First-principles data

Ba2LaHfO6 [C2/m] by MACE-MPA-0 (machine-learned potential) => mean atomic volume 17 A^3/atom
In6Si5 [R-3c] by r²SCAN+D3(BJ)-ATM => mean atomic volume 24 A^3/atom
W2MoSi2C5 [P3m1] by GGA-PBEsol => mean atomic volume 12 A^3/atom
CrFe2Ni [P4/mmm], at 2.5 GPa by r2SCAN meta-GGA (remark: doubtful) => mean atomic volume 11 A^3/atom
rock-salt TiN [Fm-3m], +1% isotropic strain within the (111) plane by HSE06 hybrid DFT => mean atomic volume 9 A^3/atom [observed: unstrained TiN (Fm-3m): volume 9.51 Å³/atom (diffraction)]
ZrSn2S5Se [P3m1] by r²SCAN+D3(BJ) => mean atomic volume 23 A^3/atom
ordered TiGe0.5Si1.5 [P4/mmm] by HSE06 hybrid DFT => mean atomic volume 14 A^3/atom
NaInSe2 [I-42d] by GGA-PBEsol => mean atomic volume 30 A^3/atom [observed: NaInSe2 (R-3m): volume 23.79 Å³/atom (diffraction)]